Computed values

1. triclinic C5H5AuClNO (P-1): r2SCAN+rVV10 V/N 12 Å^3/atom; vs measured: volume = 12.81 Å³/atom (150 K, diffraction)
2. cubic AuBi intermetallic (Fm-3m): r2SCAN+rVV10 V/N 25 Å^3/atom
3. tetragonal YZr8 intermetallic (I4/mmm): DFT (r2SCAN) V/N 24 Å^3/atom
4. monoclinic MgPt3In5 intermetallic (C2/c): DFT (r2SCAN) V/N 22 Å^3/atom
5. monoclinic Zr8O2N3 (C2/m): DFT (r2SCAN) V/N 15 Å^3/atom
6. triclinic HfZr6Zn2 intermetallic (P-1): DFT (r2SCAN) V/N 21 Å^3/atom
7. rhombohedral Ta3CSe3 (R-3): r2SCAN+rVV10 V/N 18 Å^3/atom
8. orthorhombic NbMoPd4 intermetallic (Pmmm): DFT (r2SCAN) V/N 15 Å^3/atom
9. monoclinic sodium lithium zirconium oxide (Na2Li2ZrO4) (C2/m): DFT (r2SCAN) V/N 12 Å^3/atom
10. triclinic C15H15NO2 (P-1): r2SCAN+rVV10 V/N 9 Å^3/atom
11. Sr12P6O (R-3): r2SCAN+rVV10 V/N 32 Å^3/atom
12. Ra2MgF6 (I4/mmm): DFT (r2SCAN) V/N 16 Å^3/atom